Calculated properties

ilmenite-type NaNbO3 (R-3), +2% biaxial strain in the (0001) plane by r2SCAN => computed lowest direct bandgap 4.436 eV [experiment: unstrained NaNbO3 (Pbcm): smallest direct gap = 4.45 eV (295 K, spectroscopic ellipsometry)]
Cr2I6Pb (C2/m) by rVV10 (remark: without LO-TO splitting) => highest Γ-point phonon frequency 186 1/cm
Mo4NbTi (F-43m) by TPSS => N(E) within ~0.2 eV of E_F 0.815 states/eV per atom
Cd2O4Sn (C2/m) by SevenNet-l3i5+D3(BJ) (machine-learned potential) => K_0 97 GPa
NbB2 (P63/mmc) by LDA => N(E) within ~0.4 eV of E_F 0.126 states/eV per atom
Al3BN4 (P-43m), +0.5% biaxial strain in the (110) plane by MS0 => strain energy 0.625 meV/atom, mean in-plane normal stress in the tension-positive convention 2.703 GPa
InAl3N2As2 (P3m1), -1% biaxial strain in the (11-20) plane by PBEsol => lattice strain perpendicular to the (11-20) planes 1.000 %
Li4MgP2 (P4_2/mnm) by r²SCAN+D3(BJ) => computed lowest direct bandgap 0.853 eV
CsNa3P2Rb2 (R-3m) by MACE-MPA-0 (machine-learned potential) => V/N 37.3 Å³ per atom
Mg2RuIn (P63/mmc) by MACE-MPA-0 (machine-learned potential) => enthalpy of formation -0.08 eV atom⁻¹
LaNb2O8Y (I-4) by PBEsol => frequency of the highest optical mode at Γ in the computed cell 790.8 1/cm
Ca5O6Sr (C2/m) by r2SCAN => lowest optical phonon frequency at Γ (imaginary shown as negative) 153.5 1/cm, directionally averaged lattice thermal conductivity κ_L at 300 K 8.867 W m-1 K-1, average κ_L at 300 K (isotopically pure) 8.962 W m-1 K-1
double perovskite Ba2MgO6W (Fm-3m) by HSE06 => computed lowest direct bandgap 4.425 eV
OZn (P3m1), +1.2% biaxial strain in the (0001) plane by PET-OMat-S (machine-learned potential) => V/N 12.6 Å³ per atom [experiment: unstrained OZn (P63mc): volume = 11.90 Å³/atom (293 K, diffraction)]
MgSnZr6 (P-6m2) by PBEsol => lattice parameter a 6.243 angstrom, c 5.117 angstrom, crystal density 6.637 g/cm³, average distance from each atom to its closest neighbor 3.099 angstrom
CoV3 (Pm-3n) by HSE06 (remark: doubtful: it includes the strain energy of another functional's geometry) => enthalpy of formation -0.06 eV atom⁻¹